LiUN₂ (No. 164) by DFT (r2SCAN) → energy of formation -1.30 eV per atom
Be2GaAlO5 (C2) by DFT (r2SCAN) → energy of formation -2.67 eV per atom
Al₂VO₄(PO₄) (No. 5) by r2SCAN+U → energy of formation -2.85 eV per atom
PbHfO3 (C2/m) by DFT (r2SCAN) → energy of formation -2.70 eV per atom
BaAl₂S₄ (No. 125) by DFT (r2SCAN) → energy of formation -1.73 eV per atom
FeHPO₄ (No. 4) by r2SCAN+U → energy of formation -1.95 eV per atom
BaLuCuTe₂S (No. 63) by DFT (r2SCAN) → energy of formation -1.58 eV per atom
YIr₂BeB₂ (No. 65) by DFT (r2SCAN) → energy of formation -0.56 eV per atom
Zr₃Ru₄Si₄ (No. 71) by DFT (PBE) → energy of formation -0.82 eV per atom
TiOsP (No. 46) by DFT (PBE) → energy of formation -0.84 eV per atom
Fe₃GeTe₂ (No. 194) by DFT (r2SCAN) → energy of formation -0.07 eV per atom
LiYAs₂ (No. 11), spin polarisation off by DFT (r2SCAN) → energy of formation -1.16 eV per atom
ThMn₂Be₂ (No. 139) by DFT (r2SCAN) → energy of formation -0.01 eV per atom
TlAuS₂ (No. 152) by r2SCAN+rVV10 → energy of formation -0.12 eV per atom
RbGeBr₃ (No. 140) by r2SCAN+rVV10 → energy of formation -1.17 eV per atom
Mn₂WO₆ (No. 163) by r2SCAN+rVV10 → energy of formation -2.21 eV per atom
Lu₂AlO₄Br (No. 63) by DFT (PBE) → energy of formation -3.01 eV per atom
Ta₃Ni₆Ga₂ (No. 166), spin polarisation off by DFT (r2SCAN) → energy of formation -0.28 eV per atom
Ti₅B₄S₃ (No. 187) by DFT (PBE) → energy of formation -1.25 eV per atom
Pb₂Os(CN)₄ (No. 139) by DFT (r2SCAN) → energy of formation 0.30 eV per atom
KCrVO6 (P-1) by r2SCAN+rVV10 → energy of formation -2.19 eV per atom
NiTa₃S₆ (No. 182) by r2SCAN+rVV10 → energy of formation -1.17 eV per atom
RhNbO₄ (No. 12), spin polarisation off by DFT (r2SCAN) → energy of formation -2.03 eV per atom
AlB2-type NbB₂, spin polarisation off by DFT (r2SCAN) → energy of formation -0.75 eV per atom [lab value: NbB2 (P6/mmm): formation enthalpy = -255.9 kJ/mol (298 K, fluorine bomb calorimetry)]
Ca₂PtSi (No. 38) by DFT (PBE) → energy of formation -0.78 eV per atom
Cs₃MnO₃ (No. 2) by DFT (r2SCAN) → energy of formation -1.65 eV per atom
ScNi₄As₂ (No. 136) by DFT (r2SCAN) → energy of formation -0.61 eV per atom
cinnabar-type HgSe by optB86b-vdW → energy of formation -0.16 eV per atom [lab value: HgSe (F-43m): formation enthalpy = -43.3 kJ/mol, or -0.224 eV/atom]
SrPtCd₂ (No. 63) by DFT (r2SCAN) → energy of formation -0.61 eV per atom
NaNiSe (P4/nmm) by r2SCAN+rVV10 → energy of formation -0.60 eV per atom
FeGeO₃ (No. 2) by DFT (r2SCAN) → energy of formation -1.60 eV per atom
Sr₂CoRuO₆ (No. 12) by r2SCAN+U → energy of formation -2.13 eV per atom